Simulation summary

Within HISS+SOC, Au2HgSiS2Se2 (Fmm2) (on the lattice of Ag2HgSiS2Se2) is found to have a theoretical energy gap of 0.82 eV. Within evGW0@r2SCAN, K2LiSb (F-43m) is found to have a theoretical energy gap of 2.21 eV. monoclinic CaSrBa$_{2}$C$_{4}$O$_{12}$ (#6) was studied in PBEsol, where its theoretical energy gap equals 4.70 eV. 4H-silicon carbide (+1.5% (10-10) biaxial strain) was studied in MN12-SX, where its theoretical energy gap equals 3.06 eV. In the lab, unstrained SiC (4H polytype, P63mc) shows a band gap of 3.26 eV. orthorhombic LaGaO3 (Pnma) was studied in HSE06, where its theoretical energy gap equals 5.45 eV. Experiment gives it a band gap of 4.4 eV. HgGa4Sb4Te (R3m) was studied in PBEsol, where its theoretical energy gap equals 0.00 eV. Within HSE06, trigonal Al$_{2}$VHf$_{3}$C$_{2}$ (#156) is found to have a theoretical energy gap of 0.00 eV. Within HSE06, orthorhombic AlCuNi (#63) ((010)-plane biaxial strain: +2.4%, cell clamped out of plane) is found to have a theoretical energy gap of 0.00 eV. Within r2SCAN, monoclinic Ca$_{4}$Sr$_{2}$TeSe$_{5}$ (#5) (+3.38% [100]/[010] shear strain) is found to have a theoretical energy gap of 2.34 eV. Within HSE06, trigonal ordered Zr$_{0.5}$Ti$_{0.5}$O (#150) is found to have a theoretical energy gap of 0.00 eV. Within r2SCAN+D4, tetragonal ordered Mg$_{0.25}$Cd$_{0.75}$Te (#115) is found to have a theoretical energy gap of 1.54 eV. CaMg5P4 (P-3m1) was studied in PBE0, where its theoretical energy gap equals 2.63 eV. triclinic HgCs$_{2}$Po$_{2}$ (#2) was studied in DSH, where its theoretical energy gap equals 1.94 eV. pseudowollastonite-type strontium metasilicate (+0.8% (100) biaxial strain) was studied in vdW-DF-C09, where its theoretical energy gap equals 4.62 eV. orthorhombic Al$_{2}$Ru$_{3}$Ti (#65) was studied in HSEsol, where its theoretical energy gap equals 0.00 eV. trigonal InLuY$_{2}$Mg$_{2}$ (#164) (-0.75% (0001) biaxial strain) was studied in HSE06, where its theoretical energy gap equals 0.00 eV. Within PBEsol+SOC, trigonal Ge$_{3}$SeTe$_{2}$ (#156) is found to have a theoretical energy gap of 0.26 eV. orthorhombic InHg$_{2}$CsSe$_{4}$ (#23) was studied in r2SCAN+rVV10, where its theoretical energy gap equals 1.71 eV. MnCo (Pmma) (at 4 GPa) was studied in HSE06, where its theoretical energy gap equals 0.00 eV. tetragonal Sr$_{2}$Ca$_{2}$SbBiO (#107) (under uniaxial strain of -2% in the [001] direction) was studied in BLYP, where its theoretical energy gap equals 0.95 eV. Within mBJ, tetragonal Mg$_{4}$PbSeTe$_{4}$ (#139) (P = 4 GPa) is found to have a theoretical energy gap of 0.92 eV. CoIrF₆ (cobalt iridium fluoride) (R3̄, no. 148) (3 GPa) was studied in PBEsol, where its theoretical energy gap equals 0.00 eV. Rb3NbSe3Te (R3m) was studied in r2SCAN+D3(BJ), where its theoretical energy gap equals 2.05 eV. ScTiCu4Al2 (P4/mmm) was studied in HSE06, where its theoretical energy gap equals 0.00 eV. Within r2SCAN0, tetragonal Bi$_{2}$Ca$_{4}$O (#139) is found to have a theoretical energy gap of 2.42 eV. Within HSE12s+SOC, tetragonal Co$_{2}$LaSiGe (#107) is found to have a theoretical energy gap of 0.00 eV. Sc2InN3 (P-3m1) was studied in r2SCAN, where its theoretical energy gap equals 1.41 eV. orthorhombic AlGa$_{2}$InP$_{4}$ (#25) was studied in GW (G₀W₀@PBEsol), where its theoretical energy gap equals 2.06 eV. monoclinic Bi$_{2}$SrO$_{4}$ (#12) (under uniaxial strain of -2% in the [001] direction) was studied in RS-DDH+SOC, where its theoretical energy gap equals 4.04 eV. Within HSE06, Hf4CuGaC2 (P-6m2) is found to have a theoretical energy gap of 0.00 eV. Within HISS+SOC, tetragonal SnAg$_{2}$Ni$_{2}$Sb (#99) (constrained to the Ag$_{2}$Au$_{2}$SnSb lattice) is found to have a theoretical energy gap of 0.00 eV. Ba2Ag2SeTeH2 (P4mm) (on the lattice of Ba2Ag2SeTeF2) was studied in HISS+SOC, where its theoretical energy gap equals 2.40 eV.